DFT results

PBE run on Pt (platinum) finished: volume = 15.6 Å³ per atom; vs observed: volume 15.09 Å³/atom (diffraction)
r2SCAN run on ordered Sn0.5Si1.5Ge3Pb [P31m], -2.4% biaxial strain parallel to (0001) finished: strain normal to the (0001) plane = 0.836 %
LDA run on YInN2 [R-3m] finished: computed band gap = 1.92 eV
GFN1-xTB (tight binding) run on NbMoS3Se, sheet, +1.5% uniaxial strain along a shortest lattice vector, other dimensions held finished: density of states within about 0.2 eV of the Fermi level = 0.838 states/eV per atom, energy relative to the unstrained cell = 1.702 meV/atom, uniaxial stress, positive in tension = 1.005 N/m
PET-OMat-S (machine-learned potential) run on Mg4As2Se [P-6m2] finished: volume = 27.9 Å³ per atom
PET-OMAD-S (machine-learned potential) run on ordered In0.5Ga0.5N [P3m1], under biaxial strain of +3% in the (11-20) plane, other dimensions fixed finished: energy relative to the unstrained cell = 25.05 meV/atom, mean in-plane stress, positive in tension = 9.383 GPa
PET-MAD-S 1.6 (machine-learned potential) run on ordered Mg0.2Hg0.8S [I-4] (remark: without LO-TO splitting) finished: highest zone-center phonon = 335 cm⁻¹
HSE06 run on PtS2, sheet finished: ionization energy = 7.02 eV
r2SCAN run on Sr3Zr3In2C2 [P-4m2] finished: volume = 23.9 Å³ per atom
PBE run on Rb2PbZnBr6 [P4/mmm], at 1.5 GPa finished: volume = 34.7 Å³ per atom
PBEsol run on TeO3 [R-3c], -4.5% biaxial strain in the (0001) plane finished: strain normal to the (0001) plane = 2.963 %
MS2 run on Ir3CdN [Pm-3m] finished: density of states within about 0.2 eV of the Fermi level = 0.840 states/eV per atom